Formula & System & Theory & Electronic density of states near the Fermi level (within about 0.2 eV) [states/eV per atom] & Directionally averaged bare plasma frequency [eV] & Direction-averaged ρλ [10⁻¹⁶ Ω m²] & experiment \\
\hline
perovskite MgCNi$_3$ & under 12 GPa pressure & PBEsol & 0.839 & 3.523 & 10.45 & MgCNi3 (Pm-3m) at ambient pressure: plasma energy 2.11 eV (polycrystal, 300 K, Drude-Lorentz fit to infrared conductivity) \\